First-principles data

Q: What does r2SCAN meta-GGA give for InGa4Al2As7 (space group R3m)?
A: The formation energy is -0.48 eV/atom.

Q: What does PET-OMat-S (machine-learned potential) give for In2PAs (space group R-3m) (remark: without LO-TO splitting)?
A: The highest zone-center phonon is 342 cm-1.

Q: What does SCAN give for CdIn2SnO6 (space group R-3)?
A: The calculated band gap is 1.38 eV.

Q: What does HSE06 hybrid DFT give for Sc2ZnSnO6 (space group R3) (uniaxially strained by +1% along [0001])?
A: The calculated smallest direct gap is 4.836 eV.

Q: What does r2SCAN meta-GGA give for Pd4InGa3Sn4 (space group P-43m)?
A: The volume is 20.5 Å³/atom.

Task: estimate the GGA-PBEsol result for Ag2CdSiSSe3 (space group Cm) (-1% biaxial strain parallel to (001)).
Answer: volume 23.9 Å³/atom

Q: What does GGA-PBEsol give for CuAlGaS3Br (space group Cm) ([001], [010] shear strain component = +3%) (remark: doubtful)?
A: The static dielectric constant is 8.4.

Q: What does r2SCAN+D3(BJ) give for Te (space group P3_121)?
A: The volume is 34.1 Å³/atom.
In the lab, it shows a volume of 34.00 Å³/atom (diffraction).

Q: What does r2SCAN meta-GGA give for Mg3Cu6AlGa2 (space group C2/m)?
A: The formation energy is -0.11 eV/atom.

Task: estimate the r2SCAN+rVV10 result for Mg3Pd6Ag2Au (space group C2/m) (+0.8% biaxial strain parallel to (001)).
Answer: density of states within about 0.4 eV of the Fermi level 0.342 states/eV per atom

Q: What does HSEsol give for VTa2NbC4 (space group P4/mmm)?
A: The density of states within about 0.2 eV of the Fermi level is 0.338 states/eV per atom.

Task: estimate the r2SCAN+D3(BJ) result for CdO (space group Pnma) (with the lattice vectors of HgO).
Answer: mean distance to the nearest neighbour 2.119 Å and mean distance from the Cd site to its 2 nearest neighbours 2.129 Å

Q: What does r2SCAN meta-GGA give for FeNiF6 (space group R-3) (remark: doubtful: the run may have ended in a false, metastable or unconverged electronic or spin state; without LO-TO splitting)?
A: The highest zone-center phonon is 518 cm-1.

Q: What does optPBE-vdW give for WMoSe4 (space group Cm)?
A: The volume is 21.7 Å³/atom.

Q: What does HSE06 hybrid DFT give for Sr2FeO2F2 (space group I4/mmm) (uniaxially strained by -1.2% along [110]) (remark: doubtful)?
A: The calculated band gap is 1.88 eV.

Q: What does GGA-PBEsol give for infinite-layer SrCuO2 (space group P4/mmm) (+0.8% biaxial strain in the (001) plane)?
A: The lowest optical phonon at the zone centre (negative if imaginary) is 145.0 cm⁻¹.

Q: What does PBEsol+DMFT give for Ti3ZnN2 (space group P63/mmc)?
A: The largest lasting moment of a d shell in the paramagnet is 0.131 μB, the largest instantaneous moment of a d shell is 1.544 μB and the mass enhancement of the quasiparticles is 1.191.

Task: estimate the mBEEF result for ZrCuGa2 (space group P4/nmm).
Answer: density of states within about 0.2 eV of the Fermi level 0.338 states/eV per atom

Q: What does r2SCAN meta-GGA give for Cs2K2OI2 (space group I4/mmm)?
A: The volume is 40.5 Å³/atom.

Task: estimate the r2SCAN meta-GGA result for MgPb2SnS4 (space group P2/m) (uniaxially strained by +1.2% along [100]).
Answer: lattice constant a 7.116 Å, lattice constant b 4.044 Å, lattice constant c 7.066 Å, density 5.930 g/cm³, mean distance to the nearest neighbour 2.813 Å and shortest distance from Mg to its first shell of neighbours 2.739 Å

Task: estimate the HSE06 hybrid DFT result for RbK2LuBr6 (space group R3).
Answer: volume 40.2 Å³/atom

Q: What does PBE0 give for NaTlFe2S4 (space group C2)?
A: The calculated smallest direct gap is 2.916 eV and the largest spin moment on one atom is 3.391 μB.

Q: What does DFT-LDA give for SnZnSe2 (space group R3m) (1 GPa)?
A: The lowest optical phonon at the zone centre (negative if imaginary) is 39.08 cm⁻¹.

Task: estimate the WC result for orthorhombic NiSe2 (remark: doubtful: it includes the strain energy of another functional's geometry).
Answer: formation energy -0.28 eV/atom
In the lab, NiSe2 (Pa-3) shows a formation enthalpy of -108.78 kJ/mol.

Task: estimate the r2SCAN+rVV10 result for RuTeF (space group P3m1) (remark: without LO-TO splitting).
Answer: highest zone-center phonon 317 cm-1

Task: estimate the HSE12 result for ZnPb4S2Te3 (space group R3m).
Answer: calculated band gap 0.93 eV

Q: What does r2SCAN meta-GGA give for Cd2Al2O5 (space group Ima2)?
A: The formation energy is -2.33 eV/atom.

Q: What does HSEsol give for MgYAgAu (space group I4/mmm)?
A: The density of states within about 0.4 eV of the Fermi level is 0.435 states/eV per atom, the highest zone-centre vibration of the computed cell is 226.0 cm⁻¹ and the energy of mixing from MgYAu2 and MgYAg2 in the P4/mmm structure is -12.07 meV/atom.

Task: estimate the r2SCAN+D3(BJ) result for SrCdAgSn2 (space group I-4m2).
Answer: volume 26.2 Å³/atom

Task: estimate the SevenNet-l3i5 (machine-learned potential) result for YIrPO (space group P4/nmm).
Answer: elastic constant C44 34.03 GPa, Poisson's ratio (Hill average) 0.309, longitudinal speed of sound in a polycrystal 4.497 km/s, transverse speed of sound in a polycrystal 2.365 km/s and elastic Debye temperature 315.1 K

Q: What does GGA-PBEsol give for BaZrAs2O8 (space group P-3m1)?
A: The calculated smallest direct gap is 3.776 eV.

Q: What does HISS give for α-B ((0001) biaxial strain, ε_∥ = +2.4%, ε_⊥ = 0)?
A: The calculated band gap is 2.76 eV.
In experiments on unstrained B (β, R-3m), the band gap is 1.5 eV (300 K).